When AlNiPtRu [F-43m] is calculated with PBEsol, the volume is 13 Å³/atom. When AlB2In2N5 [R3m] is calculated with r2SCAN, the volume is 11 Å³/atom. We ran PBEsol on Y2ScIrIn3Sn2 [Amm2] and found that its volume is 23 Å³/atom. When BaCl6Mo [R-3] is calculated with r2SCAN, the volume is 29 Å³/atom. We ran GFN1-xTB (tight binding) on OS3W6 [Amm2] (remark: doubtful: it relaxed to a cell whose proportions differ from the given one's by over 8%) and found that its volume is 16 Å³/atom. When Al6NiTi [C2] (uniaxially strained by -0.8% along [100]) is calculated with PBEsol, the volume is 15 Å³/atom. When alpha-NbPd3 is calculated with PET-OMAD-S (machine-learned potential), the volume is 15 Å³/atom. When NbPd3 (I4/mmm) is measured, the volume is 14.90 Å³/atom (diffraction). We ran MACE-MPA-0 (machine-learned potential) on MoN4Ti3 [R-3m] ((0001) biaxial strain, ε = +2%) and found that its volume is 10 Å³/atom. When CLiN [Cc] (external pressure of 0.5 GPa) is calculated with r2SCAN, the volume is 14 Å³/atom. When CLiN (Pnma) at ambient pressure is measured, the volume is 17.69 Å³/atom (diffraction). When Ba2BiBr [R-3m] is calculated with SCAN+rVV10, the volume is 42 Å³/atom. When O8Ti3V [Immm] ((100) biaxial strain, ε = +1.5%) is calculated with r2SCAN, the volume is 10 Å³/atom. We ran PBEsol on Cd3S3TeZn [Amm2] and found that its volume is 21 Å³/atom. We ran AM05 on Br6CdK2Sn [R3] and found that its volume is 35 Å³/atom. When B2BiCaO7Sb [R3] is calculated with HSE06, the volume is 13 Å³/atom. We ran PBEsol on AgTi2 [I4/mmm] (uniaxially strained by +0.75% along [100]) and found that its volume is 17 Å³/atom. When Cd2Hg2MgSe5 [C2] is calculated with HSE06, the volume is 29 Å³/atom.